We ran r2SCAN+U on MgV2O4 (Imma) and found that its volume is 10.6 Å³/atom. When MgV2O4 (Fd-3m) is measured, the volume is 10.66 Å³/atom (diffraction). When Mg2NiTaO6 (R3) is calculated with r2SCAN+U, the volume is 10.3 Å³/atom. When Li₂SrSnO₄ (I4̄2m) is calculated with r²SCAN, the volume is 12.7 Å³/atom. When RbSnS₂ (R3̄m) is calculated with r²SCAN, the volume is 27.1 Å³/atom. When Bi₂VO₅ (I4mm) is calculated with r2SCAN+rVV10, the volume is 13.8 Å³/atom. When Rh₄Pt₂Al₇ (R3̄m) is calculated with PBE, the volume is 14.6 Å³/atom. When HfPt2ZnSb2 (I-42d) is calculated with r²SCAN, the volume is 20.8 Å³/atom. We ran r²SCAN on Na2ZnGe (Cmcm) and found that its volume is 22.9 Å³/atom. Measurements on it find a volume of 23.45 Å³/atom (167 K, diffraction). When TaNb2ReOs2 (P4/mmm) (no spin) is calculated with r²SCAN, the volume is 16.1 Å³/atom. When WBe₂ (Fd3̄m) is calculated with PBE, the volume is 10.5 Å³/atom. We ran r²SCAN on LiCuPaO4 (Imma) and found that its volume is 13.2 Å³/atom. When β-wolfram is calculated with PBE, the volume is 16.4 Å³/atom. Measurements on it find a volume of 16.42 Å³/atom (diffraction).